1. MgNiSi2O6 (P21/c, #14): r²SCAN+U mean atomic volume 10.3 Å^3/atom
2. (20-1) Zn8Sc3Ti10Ta3O40 surface (Pm, #6): r2SCAN meta-GGA specific surface energy 0.90 J m⁻²
3. (010) BiScO4 surface (Cmmm, #65): HSE06, as a correction to r²SCAN+rVV10 HSE06 ionization potential 8.61 eV, EA (HSE06, most stable surface) 6.81 eV
4. litidionite (KNaCuSi4O10), (010)-oriented surface: r2SCAN meta-GGA specific surface energy 0.59 J m⁻²
5. AsS3 (P4132, #213): HSE06 hybrid DFT calculated minimum vertical gap between the valence and conduction bands 3.38 eV
6. V2TcSi (F-43m, #216): DFT (PBEsol) mean atomic volume 12.8 Å^3/atom
7. (001) LiTaAl2 surface (P4/mmm, #123): DFT (PBEsol) workfunction 3.08 eV
8. corundum-type Mg4Ta2O9, wavelength: 653: HSE06 with independent particles α_HSE06(653 nm) 0 per μm, HSE06 high-frequency dielectric constant in the independent-particle approximation 3.49, constringence from HSE06 hybrid-functional bands 47.2
9. Tc3As7 (Im-3m): r²SCAN+rVV10 ΔE_f -0.27 eV/atom
10. Nb2O5 (C2, #5): HSE06 hybrid DFT mean atomic volume 14.0 Å^3/atom [experiment: Nb2O5 (C2/c): volume = 11.91 Å³/atom (diffraction)]
11. anatase-type ZrO2 (I41/amd): diffusion Monte Carlo on cohesion (with LDA's fixed nodes) cohesive energy E_coh from diffusion quantum Monte Carlo 7.63 eV/atom [experiment: ZrO2 (phase not stated): cohesive energy = 7.573 eV per atom (heats of formation)]
12. RhTaO4 (Pbcn, #60): HSEsol calculated minimum vertical gap between the valence and conduction bands 2.16 eV, calculated band gap with SOC 2.15 eV, calculated density 8.92 g/cm³, energy above the lowest-energy combination of other phases 44 meV per atom
13. Y4ScPt3 (I4/mcm, #140): r2SCAN meta-GGA calculated density 8.71 g/cm³, energy above the lowest-energy combination of other phases 44 meV per atom, atomization energy per atom 5.76 eV/atom, N(E_F) 1.11 per eV per atom
14. URu2Si2 (I4/mmm): r2SCAN meta-GGA shear modulus μ 92 GPa, modulus of elasticity 234 GPa
15. AgIn8GaAl6O24 (Amm2, #38): r²SCANh net spin moment 0.00 Bohr magnetons per atom
16. Ti9Fe4Ir3Bi2 (P4mm): r2SCAN meta-GGA B_0 114 GPa